{"compound": "CuGaTi2Se6", "space_group": "P4/mmm", "method": "DFT-r2SCAN", "remark": "doubtful", "density of states at the Fermi level [states/eV per atom]": 0.363}
{"compound": "ordered SiAs0.5P0.5", "system": "free-standing 2D crystal, ε_biax = -1% in plane", "method": "DFT-PBEsol", "ionization potential [eV]": 5.6}
{"compound": "TiWCo4", "space_group": "F-43m", "method": "PET-OMat-S (machine-learned potential)", "shear modulus (Hill average) [GPa]": 120.0, "Young's modulus (Hill average) [GPa]": 303.3, "elastic constant C11 [GPa]": 345.4, "elastic constant C12 [GPa]": 147.7, "elastic constant C44 [GPa]": 136.7}
{"compound": "NiFe", "space_group": "P-6m2", "method": "DFT-PBE", "density of states within about 0.2 eV of the Fermi level [states/eV per atom]": 0.845, "mean Fermi velocity [10⁵ m/s]": 3.372, "spin polarisation near the Fermi level [%]": -58.77, "largest spin moment on one atom [μB]": 2.567, "experiment": "NiFe (alloy, Fm-3m): ordered moment 2.6 μB (for Fe, neutron diffuse scattering)"}
{"compound": "EuCa9Mg5As10", "space_group": "Cm", "method": "PBE+U", "volume [Å³ per atom]": 25}
{"compound": "TlAlSb2", "space_group": "P-4m2", "method": "DFT-HSE06", "theoretical smallest direct gap [eV]": 0.164}
{"compound": "VSnSe4", "space_group": "P3m1", "system": "at 1.5 GPa", "method": "PBE+D3(BJ)", "volume [Å³ per atom]": 22}
{"compound": "Li3LaBi2", "space_group": "P-3m1", "system": "biaxial ε∥ = +2%, (0001) plane", "method": "DFT-PBEsol", "lattice constant a [Å]": 4.780, "lattice constant c [Å]": 7.376, "density [g/cm³]": 6.571, "mean distance to the nearest neighbour [Å]": 2.953, "shortest distance from La to its first shell of neighbours [Å]": 3.328, "longest distance from La to its first shell of neighbours [Å]": 3.787, "experiment": "unstrained Li3LaBi2 (P-3m1): a = 4.701, c = 7.543 Å (200 K, diffraction)"}
{"compound": "Sn3As2", "space_group": "Pn-3m", "system": "using the Zn3As2 cell parameters", "method": "DFT-PBE", "density of states within about 0.2 eV of the Fermi level [states/eV per atom]": 0.296}
{"compound": "tetragonal PTO", "space_group": "P4mm", "system": "biaxial ε∥ = +1%, (001) plane", "method": "GW (G₀W₀@PBE)", "theoretical smallest direct gap [eV]": 3.715}
{"compound": "HfTe2 (hafnium ditelluride)", "system": "free-standing 2D crystal", "method": "PW91", "theoretical band gap [eV]": 0.0}
{"compound": "Cs2ZnS2", "space_group": "Ibam", "system": "+3% biaxial strain in the (001) plane", "method": "HSE06@PBE", "theoretical band gap [eV]": 3.9}